Simulation summary

Task: estimate the r²SCAN result for BaPtSn (space group P2₁3) (remark: metallic, and in good metals electrons carry most of the heat).
Answer: electronic thermal conductivity by Wiedemann Franz at 300 K 18 W/(m K), bulk over shear modulus 3.25, longitudinal sound speed 3.14 km/s, transverse sound speed 1.47 km/s, mean sound speed 1.65 km/s, Debye temperature 158 K and minimum lattice thermal conductivity 0.35 W/(m K)

Task: estimate the r²SCAN result for tr6-calcium disilicide (remark: metallic, and in good metals electrons carry most of the heat).
Answer: electronic thermal conductivity by Wiedemann Franz at 300 K 27 W/(m K), bulk over shear modulus 1.52, longitudinal sound speed 7.16 km/s, transverse sound speed 4.24 km/s, mean sound speed 4.70 km/s, Debye temperature 500 K and minimum lattice thermal conductivity 1.1 W/(m K)

Q: What does r²SCAN give for TaCo₂Al₅ (space group I4/mmm) (remark: metallic, and in good metals electrons carry most of the heat)?
A: The electronic thermal conductivity by Wiedemann Franz at 300 K is 44 W/(m K), the bulk over shear modulus is 1.38, the longitudinal sound speed is 6.90 km/s, the transverse sound speed is 4.19 km/s, the mean sound speed is 4.63 km/s, the Debye temperature is 579 K and the minimum lattice thermal conductivity is 1.5 W/(m K).

Task: estimate the r²SCAN result for Hf₃Ru₂Pd (space group P4/mmm) (remark: metallic, and in good metals electrons carry most of the heat).
Answer: electronic thermal conductivity by Wiedemann Franz at 300 K (PBEsol) 20 W/(m K), bulk over shear modulus 2.72, longitudinal sound speed 4.56 km/s, transverse sound speed 2.26 km/s, mean sound speed 2.54 km/s, Debye temperature 292 K and minimum lattice thermal conductivity 0.76 W/(m K)

Q: What does r²SCAN give for WP2 (space group Cmc21) (remark: metallic, and in good metals electrons carry most of the heat)?
A: The electronic thermal conductivity by Wiedemann Franz at 300 K is 22 W/(m K), the bulk over shear modulus is 1.37, the longitudinal sound speed is 6.51 km/s, the transverse sound speed is 3.96 km/s, the mean sound speed is 4.37 km/s, the Debye temperature is 530 K and the minimum lattice thermal conductivity is 1.3 W/(m K).
In the lab, WP2 (Cmc21) shows a Debye temperature of 564 K (orthorhombic Cmc2_1, single crystal, calorimetric, heat capacity).

Q: What does r²SCAN give for PdCu₇ (space group Fm3̄m) (remark: metallic, and in good metals electrons carry most of the heat)?
A: The electronic thermal conductivity by Wiedemann Franz at 300 K is 300 W/(m K), the bulk over shear modulus is 2.72, the longitudinal sound speed is 5.08 km/s, the transverse sound speed is 2.53 km/s, the mean sound speed is 2.83 km/s, the Debye temperature is 369 K and the minimum lattice thermal conductivity is 1.1 W/(m K).

Q: What does r²SCAN give for Nb₄Cu₃ (space group P6/mmm) (remark: metallic, and in good metals electrons carry most of the heat)?
A: The electronic thermal conductivity by Wiedemann Franz at 300 K (PBEsol) is 17 W/(m K), the bulk over shear modulus is 2.52, the longitudinal sound speed is 5.60 km/s, the transverse sound speed is 2.85 km/s, the mean sound speed is 3.20 km/s, the Debye temperature is 384 K and the minimum lattice thermal conductivity is 1.0 W/(m K).

Q: What does r²SCAN give for GdRu₂Ge₂ (space group I4/mmm) (remark: metallic, and in good metals electrons carry most of the heat)?
A: The electronic thermal conductivity by Wiedemann Franz at 300 K (PBEsol) is 33 W/(m K), the bulk over shear modulus is 2.13, the longitudinal sound speed is 4.97 km/s, the transverse sound speed is 2.67 km/s, the mean sound speed is 2.98 km/s, the Debye temperature is 340 K and the minimum lattice thermal conductivity is 0.84 W/(m K).